Simulation summary

[PBEsol] Ni₂GaSi (space group P6₃/mmc, No. 194): elastic stiffness coefficient c33 = 326.7 GPa, elastic stiffness coefficient c44 = 6.15 GPa, Poisson's ratio ν_H in the Hill approximation = 0.407
[GFN1-xTB (tight binding)] rock-salt InP (space group Fm-3m), -0.75% uniaxial strain along [111] (remark: without LO-TO splitting): ω_max(Γ) = 239 cm-1 [experiment: unstrained InP (zinc blende, F-43m): highest zone-centre phonon = 302 cm⁻¹ (confocal micro-Raman)]
[HSE06] Cu₂ScGaS₄ (space group I4̄, No. 82): formation enthalpy = -1.02 eV/atom
[PBEsol] FeSb₂ (iron diantimonide) (space group Pnnm, No. 58): atomic volume = 19.3 Å³/atom [experiment: volume = 20.32 Å³/atom (diffraction)]
[PBEsol] Ga₃B₄As₇ (space group R3m, No. 160): formation enthalpy = 0.05 eV/atom
[r2SCAN] LaCoSi (space group P4/nmm) (remark: doubtful: the cells may be in different spin or electronic states, so their differences needn't come from the stated change): atomic volume = 20.2 Å³/atom
[TM] Cd6HgSe3Te4 (space group R3m) (remark: doubtful: it includes the strain energy of another functional's geometry): formation enthalpy = -0.35 eV/atom
[r2SCAN] Ti₂PtPd (space group Cmmm, No. 65): lattice parameter along the a axis = 5.640 Å, b = 7.699 Å, c lattice constant = 2.814 Å, ρ_calc = 10.79 g/cm^3, mean nearest-neighbor separation = 2.770 Å
[LDA] ZrMn₂O₆ (space group P3̄1m, No. 162), external pressure of 7.5 GPa (remark: not the ground state): net magnetization = 0.67 μB/atom
[TASK] LiRhS₂ (space group P3̄m1, No. 164): orientationally averaged effective hole mass (harmonic average) = 1.125 mₑ
[r2SCAN] chalcopyrite zinc tin antimonide, (110) plane strained biaxially by +0.75%: lattice parameter along the a axis = 6.322 Å, c lattice constant = 12.76 Å, ρ_calc = 5.569 g/cm^3, mean nearest-neighbor separation = 2.698 Å, minimum distance from Sn to its nearest neighbors = 2.839 Å, longest Sn bond length in the first coordination shell = 2.847 Å [experiment: unstrained ZnSnSb2 (chalcopyrite, I-42d): a = 6.273, c = 12.546 Å (298 K), density = 5.752 g/cm³ (X-ray)]
[HSE06] Sc₃MgGa₂ (space group P4/mmm, No. 123): lowest zone-center optical phonon frequency (negative if imaginary) = 105.3 cm-1
[r2SCAN] CaScNi₂Al₄ (space group Amm2, No. 38), same cell size and shape as YScNi₂Al₄: density of states N(E) averaged over approximately E_F ± 0.2 eV = 0.477 states/eV per atom
[WC] RuCu2 (space group Immm) (remark: doubtful: it includes the strain energy of another functional's geometry): formation enthalpy = 0.32 eV/atom
[LDA] ZnSiN₂ (zinc silicon nitride) (space group I4̄2d, No. 122), (001) plane strained biaxially by +1.2%: calculated band gap = 3.18 eV
[r2SCAN] AuGaTe₂ (space group I4̄2d, No. 122), same cell size and shape as AuAlTe₂: lowest zone-center optical phonon frequency (negative if imaginary) = 19.37 cm-1
[rVV10] GeBi2Se4 (space group R-3m), at 0.5 GPa: calculated band gap = 0.27 eV
[MS-B86bl] SrMgAu2 (space group P4/mmm) (remark: doubtful): Fermi velocity averaged over the Fermi surface = 7.074 10⁵ m/s
[HSE06] MgCo₂B₂ (space group I4/mmm, No. 139): calculated band gap = 0.00 eV
[GW (G0W0 from r2SCAN)] wurtzite BP (space group P63mc), -3.6% uniaxial strain along [0001], other dimensions held: calculated band gap = 1.71 eV [experiment: unstrained BP (zinc blende, F-43m): band gap = 2.0 eV]
[PBEsol] HfTi₂Au (space group P4/mmm, No. 123): lowest zone-center optical phonon frequency (negative if imaginary) = 79.64 cm-1
[MS2] RbY2TlSe4 (space group P-6m2): atomic volume = 29.6 Å³/atom
[PBEsol+DMFT] FeC₂ (iron dicarbide) (space group Cmmm, No. 65), same cell size and shape as FeB₂: maximum dynamically screened moment of a d shell in the paramagnetic state = 0.702 μ_B, instantaneous d-shell moment (maximum over sites) = 1.812 μ_B, quasiparticle mass renormalization = 1.953
[r2SCAN+D3(BJ)] InS (indium monosulfide) (space group R3̄m, No. 166), (0001) plane strained biaxially by -3% (remark: without LO-TO splitting): ω_max(Γ) = 316 cm-1 [experiment: unstrained InS (Pnnm): highest zone-centre phonon = 317.6 cm⁻¹ (single crystal, 300 K, Raman scattering)]
[vdW-DF-cx] Na3TaS4 (space group I-42m): electron band mass = 1.12 mₑ
[r2SCAN] LaRuRh₂B (space group P4/mmm, No. 123), same cell size and shape as ScRuRh₂B: calculated band gap = 0.00 eV
[PBEsol] RhNiCu (space group P3m1): density of states N(E) averaged over approximately E_F ± 0.2 eV = 1.175 states/eV per atom, Fermi velocity averaged over the Fermi surface = 3.009 10⁵ m/s, spin polarization P close to the Fermi level = -28.86 %, Voigt–Reuss–Hill shear modulus = 100.3 GPa, E_VRH = 261.2 GPa, elastic stiffness coefficient c11 = 392.1 GPa
[HSE06] Ti₂RuSi₂ (space group Immm, No. 71), (001) plane strained biaxially by +0.8%: calculated band gap = 0.00 eV
[HSE06] BaRu2P2 (space group Fmmm): atomic volume = 19.6 Å³/atom
[PBEsol] CaAuF₅ (space group P1̄, No. 2): incompressibility = 18 GPa
[PET-OMAD-S (machine-learned potential)] In₃Ga₂AlAs₆ (space group C222, No. 21): formation enthalpy = -0.26 eV/atom
[optB88-vdW] B19 NbPt: atomic volume = 16.5 Å³/atom